DFT-r2SCAN gives trigonal barium disilicide in #164 a bulk modulus of 55 GPa. Experiment gives BaSi2 (Pnma) a bulk modulus of 27.94 GPa (powder, high-pressure X-ray diffraction).
DFT-HSE06 predicts that CaNi2Cd in R-3m has a bulk modulus of 56 GPa.
DFT-PBEsol predicts that GaCuPdMg in #216 has a bulk modulus of 120 GPa.
DFT-PBEsol gives CuPtRhNb in #119 a bulk modulus of 251 GPa.
DFT-PBEsol gives divanadium nitride in #58 a bulk modulus of 280 GPa.
DFT-PBEsol predicts that ScNi5 in Cmmm has a bulk modulus of 182 GPa.
SevenNet-l3i5 (machine-learned potential) predicts that Cs2Ga2Bi2O in C2/m has a bulk modulus of 12 GPa.
MACE-MPA-0 (machine-learned potential) predicts that Cu4YCa in #216 has a bulk modulus of 70 GPa.
PET-MAD-S 1.6 (machine-learned potential) gives Ti2RuHfN2 in #6 a bulk modulus of 210 GPa.
PET-OMat-S (machine-learned potential) gives Au5Rh3Ti4 in #12 a bulk modulus of 160 GPa.
SevenNet-0+D3(BJ) (machine-learned potential) gives Zn2Cd2MgO5 in #160 a bulk modulus of 113 GPa.
DFT-r2SCAN predicts that YGaAl2N4 in Cm has a bulk modulus of 166 GPa.